First-principles data

Measurements on unstrained Cu2Sn0.5Si0.5S3 (alloy, Cc) find a band gap of 1.4 eV. Within HSE06 hybrid DFT, ordered Cu$_2$Sn$_{0.5}$Si$_{0.5}$S$_3$ (Cm, No. 8) ((001) biaxial strain, ε = -2.4%) is found to have a computed smallest direct gap of 1.535 eV, an energy relative to the unstrained cell of 9.649 meV/atom and a mean in-plane stress, positive in tension of -3.457 GPa.
ZrAuPb (P-6m2, No. 187) was studied in rev-vdW-DF2, where its formation energy equals -0.16 eV/atom.
Within GLLB-SC, ZnSiN2 (P3m1) is found to have a mean electron effective mass of 0.27 m_e.
Ti$_2$N (dititanium nitride) (P-3m1, No. 164) (applied [11-20]–[1-100] shear of +1.2%) was studied in DFT (PBEsol) (remark: without LO-TO splitting), where its highest zone-center phonon frequency equals 603 cm-1.
Si$_2$Ge$_3$C (Imm2, No. 44) was studied in HSE06 hybrid DFT, where its volume equals 17.8 Å³/atom.
AlGa$_2$PAs$_2$ (I-4m2, No. 119) was studied in r2SCAN meta-GGA, where its lowest optical phonon at the zone centre (negative if imaginary) equals 88.19 cm⁻¹, its mean electronic relative permittivity equals 9.611 and its long-wavelength refractive index (mean over directions) equals 3.100.
epsilon-FeSi (P213) (+1% biaxial strain in the (001) plane) was studied in r2SCAN meta-GGA, where its volume equals 10.8 Å³/atom.
Within r2SCAN meta-GGA, CaLu$_2$Ru (P4/mmm, No. 123) (constrained to the CaY$_2$Ru lattice) is found to have a computed band gap of 0.00 eV.
Within AM05, Ta2WReP4 (P-6m2) (remark: doubtful: it includes the strain energy of another functional's geometry) is found to have a formation energy of -0.66 eV/atom.
GaAl$_2$BAs$_4$ (P3m1, No. 156) was studied in r2SCAN-L, where its formation energy equals -0.26 eV/atom.
SrMgAsBr (P4/nmm) (on the lattice of BaMgAsBr) was studied in DFT (PBEsol), where its computed band gap equals 1.18 eV.
Within PET-OMAD-S (machine-learned potential), ordered HgS$_{0.6}$Te$_{0.4}$ (R3m, No. 160) is found to have an elastic constant C44 of 11.23 GPa, a Poisson's ratio (Hill average) of 0.377, a longitudinal speed of sound in a polycrystal of 2.873 km/s, a transverse speed of sound in a polycrystal of 1.277 km/s and an elastic Debye temperature of 139.9 K.
FePdCu$_2$ (P4mm, No. 99) (-1% uniaxial deformation along [100]) was studied in EAM (force field), where its lowest optical phonon at the zone centre (negative if imaginary) equals 113.0 cm⁻¹.
BeMgSi$_2$As$_4$ (I-42m, No. 121) was studied in r2SCAN meta-GGA, where its lowest optical phonon at the zone centre (negative if imaginary) equals 99.28 cm⁻¹.
SrCaMgPBi (Cmc2$_1$, No. 36) was studied in r2SCAN meta-GGA (remark: doubtful), where its static dielectric constant equals 15.5.
Within r2SCAN meta-GGA, Cu3PS4 (Pmn21) (+0.8% biaxial strain in the (001) plane) is found to have an energy relative to the unstrained cell of 1.174 meV/atom and a mean in-plane stress, positive in tension of 1.353 GPa.